Computed values

cubic ordered Al0.75Sc0.25N (space group P-43m) (uniaxial [110] strain of -1.6%) was studied in PBEsol, where its calculated Eg^dir equals 3.492 eV.
Within PBE, Sr4PdO6 (space group R-3c) is found to have a calculated Eg^dir of 1.571 eV.
Within HSEsol, a sheet of ordered Zr0.5Ti0.5Se2 (biaxially strained in plane by +2%) is found to have a calculated Eg^dir of 0.573 eV.
BaSnZr2O6 (space group Pmm2) was studied in HSE06@PBE, where its calculated Eg^dir equals 4.195 eV.
wurtzite ZnTe (space group P6_3mc) was studied in PBE, where its calculated Eg^dir equals 1.508 eV. As measured, ZnTe (P63mc) has a band gap of 2.3 eV (nanostructure, micro-photoluminescence of single nanowires at room temperature).
rhombohedral Ga2Cs2SO3 (space group R-3m) was studied in PBE, where its calculated Eg^dir equals 1.909 eV.
Within PBEsol0, Pb2HfTiO6 (space group Fm-3m) (+2.25% biaxial strain in the (001) plane) (remark: doubtful: the step to a band edge, which was taken from another method's bands, may not hold here) is found to have a calculated Eg^dir of 4.432 eV.
tetragonal Sn3TiO8 (space group I-42m) was studied in HSE06, where its calculated Eg^dir equals 3.646 eV.